First-principles data

crystal, symmetry, case, theory, result, experimental value
monoclinic MgWO₄, -, -, HSE, HSE06 bulk modulus 146.3 GPa; shear modulus (HSE06) 66 GPa; elastic modulus E at the HSE06 level 171 GPa, "bulk modulus 160 GPa (wolframite, powder, high-pressure x-ray diffraction)"
spinel MgCr₂O₄, -, -, HSE, elastic modulus E at the HSE06 level 214 GPa; shear modulus (HSE06) 82 GPa; bulk modulus (K) 191.2 GPa, bulk modulus 189 GPa (spinel)
anti-Ruddlesden-Popper Ba₄Bi₂O, -, -, r2SCAN+rVV10, magnetic moment 0.00 Bohr magnetons per atom, -
Ta₂AuAl₃, P6₃/mmc, (101̄1)-oriented surface, r²SCAN, surface formation energy 2.13 J m-2, -
Li₄Fe₃Cr₃Sb₂O₁₆, Cm, -, r2SCAN+U, calculated density 4.90 g/cm^3; formation energy ΔEcp relative to the most competing phases 8 meV per atom, -
BaCo₂Ge₂, I4/mmm, -, r²SCAN, enthalpy of formation -0.33 eV per atom, -
LiPrSb, P4/nmm, -, "ab initio molecular dynamics (r2SCAN, at a learned potential's melting point)", volume of the solid at the calculated melting point from ab initio molecular dynamics 28.13 Å³/atom, -
Ti3AlB4, Pmmm, -, r²SCAN, modulus of elasticity in shear 185.6 GPa; Young's modulus 426 GPa, -
ordered GaSb₀.₂₅As₀.₇₅, P4̄3m, -, "r2SCAN, at 300 K with vibrations", vibrationally corrected r²SCAN volume at 300 K 24.39 Å³/atom, -
Ni4Pt5, C2/m, (11-2) surface, r²SCAN, work function φ 5.00 eV, -
Cs₂SiO₂(OH)₂, P1̄, -, r²SCAN, magnetic moment 0.00 Bohr magnetons per atom, -
Fe₂Pt₃, Fdd2, -, r²SCAN, average volume per atom 14.5 Å³/atom, -
rock-salt ThP, -, -, derived from the RPA on the volume (on r2SCAN's orbitals), volumetric thorium density ρ_Th (RPA) 7.80 g/cm^3, -
Ag₂MgScF₇, Imm2, -, HSE, calculated E_gap 4.10 eV, -
Zr₆Cu₇Zn₁₆, Fm3̄m, -, r²SCAN, enthalpy of formation -0.28 eV per atom, -
Mn₃Co₂RuAs₃, Amm2, -, r²SCAN, bulk modulus B0 133 GPa, -
CaAlSiN3, Cc, -, r²SCAN, calculated E_gap 3.82 eV, "CaAlSiN3 (alloy, Cmc21): band gap 5.0 eV"
GaTeCl, Pnnm, -, r2SCAN+rVV10, calculated density 4.49 g/cm^3; formation energy ΔEcp relative to the most competing phases -52 meV per atom; cohesive energy of the solid 3.16 eV per atom, GaTeCl (phase not stated): density 4.17 g/cm³
Co₄Ni₃, I4/mmm, -, r²SCAN, calculated density 9.16 g/cm^3; formation energy ΔEcp relative to the most competing phases 27 meV per atom; cohesive energy of the solid 4.69 eV per atom; Fermi-level density of states 0.82 per eV per atom, -
Ni2TaGa, Fm-3m, "(110) surface, no spin", r²SCAN, surface formation energy 2.09 J m-2, -
Sc₃PtGe₃, C2/m, -, r²SCAN, bulk modulus B0 113 GPa, -
Pb₂Ti₃O₈, C2/m, -, r2SCAN+rVV10, average volume per atom 13.6 Å³/atom, -
CaGe, Cmcm, -, the RPA on formation and cohesion (on r2SCAN's orbitals), formation energy E_f at the RPA level -0.65 eV per atom; RPA cohesive energy 3.36 eV per atom, -
Sr₂La₂CoW₂O₁₂, R3̄m, -, r2SCAN+U, average volume per atom 12.7 Å³/atom, -